First-principles data

| Compound | Symmetry | Case | lab value | Functional | Result |
|---|---|---|---|---|---|
| SnGeO4 | Cmmm | -2% biaxial strain in the (001) plane | - | PBEsol+D3(BJ) | E_strained − E_unstrained 8.836 meV atom⁻¹; ⟨σ∥⟩ (tension positive) -6.687 GPa |
| Al2LuLaO6 | P4/mmm | - | - | SevenNet-0 (machine-learned potential) | K0 198 GPa |
| boron nitride (BN) | P-6m2 | - | BN (hexagonal (layered), P63/mmc): smallest direct gap = 6.42 eV (film, 300 K, photocurrent excitation spectroscopy) | LDA | calculated minimum direct band gap 4.324 eV |
| MoVGe4 | P21/m | -2% [100] uniaxial strain | - | optB86b-vdW | mean density of states in a window of roughly ±0.4 eV centred on EF 0.441 states/eV per atom |